DFT results

HSE12s run on Ti3Nb3W2Al4 [I4/mmm, no. 139] finished: DOS near E_F (about ±0.4 eV) = 0.462 states/eV per atom, largest normal-mode wavenumber at the simulation cell's Brillouin-zone center = 349.5 1/cm
LDA (VWN) run on Ge3P4 [Fd-3m, no. 227] finished: DOS near E_F (about ±0.4 eV) = 0.498 states/eV per atom
r2SCAN run on ZrTiCl5F [I4mm, no. 107] (remark: not the ground state) finished: DOS near E_F (about ±0.4 eV) = 0.334 states/eV per atom, electron spin polarization in an energy window around E_F = 86.29 %, max. atomic spin moment m_s = 1.236 μB
r2SCAN run on Si5C3Sn2 [Imm2, no. 44] finished: DOS near E_F (about ±0.4 eV) = 0.235 states/eV per atom, largest normal-mode wavenumber at the simulation cell's Brillouin-zone center = 903.2 1/cm
LDA run on YNbSe4 [C2/c] finished: DOS near E_F (about ±0.4 eV) = 0.147 states/eV per atom
PBEsol run on La4Co3IrGe4 [I-42m] finished: DOS near E_F (about ±0.4 eV) = 0.741 states/eV per atom, electron spin polarization in an energy window around E_F = 10.31 %, shear modulus (VRH average) = 34.19 GPa, modulus of elasticity (Hill average) = 87.98 GPa, largest normal-mode wavenumber at the simulation cell's Brillouin-zone center = 251.8 1/cm, max. atomic spin moment m_s = 0.604 μB
PBEsol run on V3MoW [Cmcm, no. 63] finished: DOS near E_F (about ±0.4 eV) = 1.038 states/eV per atom, largest normal-mode wavenumber at the simulation cell's Brillouin-zone center = 299.0 1/cm, enthalpy of mixing ΔH_mix from the I4/mmm end members V3W2 and V3Mo2 = 2.634 meV/atom
rVV10 run on Sn2PbGeSe8 [P2/m, no. 10] finished: DOS near E_F (about ±0.4 eV) = 0.553 states/eV per atom, largest normal-mode wavenumber at the simulation cell's Brillouin-zone center = 181.6 1/cm
PBEsol run on rhenium diboride (ReB2) [P63/mmc, no. 194] finished: DOS near E_F (about ±0.4 eV) = 0.362 states/eV per atom
r2SCAN run on ordered Zr0.5Ti0.5Al [P4/mmm, no. 123] finished: DOS near E_F (about ±0.4 eV) = 0.747 states/eV per atom, largest normal-mode wavenumber at the simulation cell's Brillouin-zone center = 316.5 1/cm
r2SCAN+SOC run on BaCa4Zn [P4/mmm, no. 123] finished: DOS near E_F (about ±0.4 eV) = 1.074 states/eV per atom
PBEsol run on Mo2Pd5Ir [Amm2, no. 38] finished: DOS near E_F (about ±0.4 eV) = 0.834 states/eV per atom, shear modulus (VRH average) = 97.07 GPa, modulus of elasticity (Hill average) = 258.6 GPa, largest normal-mode wavenumber at the simulation cell's Brillouin-zone center = 233.2 1/cm, enthalpy of mixing ΔH_mix from the P63/mmc end members MoIr3 and MoPd3 = 13.36 meV/atom, Hill-averaged Poisson ratio = 0.332
WC run on ZnPdCu2 [P4/mmm, no. 123] finished: DOS near E_F (about ±0.4 eV) = 0.230 states/eV per atom, largest normal-mode wavenumber at the simulation cell's Brillouin-zone center = 257.7 1/cm
r2SCAN run on Ti2Nb2VFe [C2/m, no. 12] finished: DOS near E_F (about ±0.4 eV) = 0.861 states/eV per atom, largest normal-mode wavenumber at the simulation cell's Brillouin-zone center = 359.3 1/cm, enthalpy of mixing ΔH_mix from the R-3m end members Ti2V3Fe and Ti2Nb3Fe = 27.28 meV/atom
r2SCAN run on Pt3Si2 [Cmcm, no. 63] finished: DOS near E_F (about ±0.4 eV) = 0.309 states/eV per atom, largest normal-mode wavenumber at the simulation cell's Brillouin-zone center = 368.1 1/cm
rVV10 run on ZrTi2SnS8 [P2/m, no. 10], ε_biax = +1.5% in the (001) plane, all other strains zero finished: DOS near E_F (about ±0.4 eV) = 0.177 states/eV per atom, E_strained − E_unstrained = 4.542 meV/atom, average in-plane stress (tensile positive) = 2.151 GPa
r2SCAN run on vanadium(IV) selenide (VSe2) [Pbca, no. 61] finished: DOS near E_F (about ±0.4 eV) = 0.568 states/eV per atom, electron spin polarization in an energy window around E_F = 59.14 %, max. atomic spin moment m_s = 1.680 μB
r2SCAN run on WAl [P-1, no. 2], lattice parameters set to WPt values finished: DOS near E_F (about ±0.4 eV) = 0.463 states/eV per atom, orientationally averaged unscreened plasma frequency = 6.517 eV, ρ × λ (directional average) = 9.035 10⁻¹⁶ Ω m²
PBEsol run on Sc6P3TeSe2 [C2/m, no. 12], lattice parameters set to Sc6As3TeSe2 values finished: DOS near E_F (about ±0.4 eV) = 0.424 states/eV per atom
r2SCAN run on TaVCu6Zn4 [I4/mmm, no. 139], at 10 GPa finished: DOS near E_F (about ±0.4 eV) = 0.454 states/eV per atom
HSEsol run on Pt3Pd3Ag3CdIn2 [Cmm2, no. 35] finished: DOS near E_F (about ±0.4 eV) = 0.219 states/eV per atom
HSE06 run on NbVRh4Sn2 [Cmmm] (remark: not the ground state) finished: DOS near E_F (about ±0.4 eV) = 0.282 states/eV per atom, electron spin polarization in an energy window around E_F = 3.87 %, shear modulus (VRH average) = 95.83 GPa, modulus of elasticity (Hill average) = 249.6 GPa, largest normal-mode wavenumber at the simulation cell's Brillouin-zone center = 265.7 1/cm, max. atomic spin moment m_s = 2.096 μB
HSE06 run on trimanganese silicide (Mn3Si) [Pm-3n, no. 223] finished: DOS near E_F (about ±0.4 eV) = 0.403 states/eV per atom, electron spin polarization in an energy window around E_F = -25.12 %, max. atomic spin moment m_s = 4.047 μB; vs lab value: Mn3Si (Fm-3m): ordered moment = 1.72 μB (for Mn, the larger of two Mn sites' moments, at a low temperature, by neutron diffraction, on a single crystal)
HSE06 run on Co2ZnGe [Cmmm, no. 65] finished: DOS near E_F (about ±0.4 eV) = 0.370 states/eV per atom, largest normal-mode wavenumber at the simulation cell's Brillouin-zone center = 287.8 1/cm